Q: What does DFT-PBEsol give for Ag2Cu2Al intermetallic (space group No. 160) (uniaxial strain ε = +2.4% along [0001]) (remark: doubtful)?
A: The mean strain normal to the load axis is -0.679 %.

Task: estimate the GLLB-SC result for MgCu2SnS4 (space group I-4) (+1.5% uniaxial strain along [001], other dimensions held).
Answer: CBM effective mass 0.19 m₀

Q: What does revPBE give for CsCu2Br3 (cesium copper bromide) (space group No. 63)?
A: The volume per atom is 35.9 Å³ per atom.
Experiment gives it a volume of 29.52 Å³/atom (diffraction).

Task: estimate the r2SCAN+D3(BJ) result for ordered GaSe0.75S0.25 (space group No. 156).
Answer: CBM effective mass 0.23 m₀